How well do first-principles methods describe C2H6ClN3OS (P21/c)?

Volume: calculated: r²SCAN+rVV10 10.63 Å³/atom | measured: 10.94 Å³/atom (120 K, diffraction)